Simulation summary

According to r2SCAN+D3, inverse Heusler Fe2CoSi [F-43m] has a net magnetic moment μ of 1.29 μ_B/atom. Experimentally, it has a saturation moment per atom of 1.248 μB (inverse Heusler Xa (Hg2CuTi type)).

According to revPBE+D3, terbium iron garnet (Fe<sub>5</sub>O<sub>12</sub>Tb<sub>3</sub>) (remark: 4f moments left out) has a net magnetic moment μ of 0.25 μ_B/atom. Experimentally, it has a saturation moment per atom of 0.91 μB (garnet, saturation moment at 0 K).

According to AM05, face-centered cubic Pd has a net magnetic moment μ of 0.00 μ_B/atom.

According to B3LYP, GdO<sub>4</sub>V [I4<sub>1</sub>/amd] (remark: in its own antiferromagnetic order) has a net magnetic moment μ of 0.00 μ_B/atom.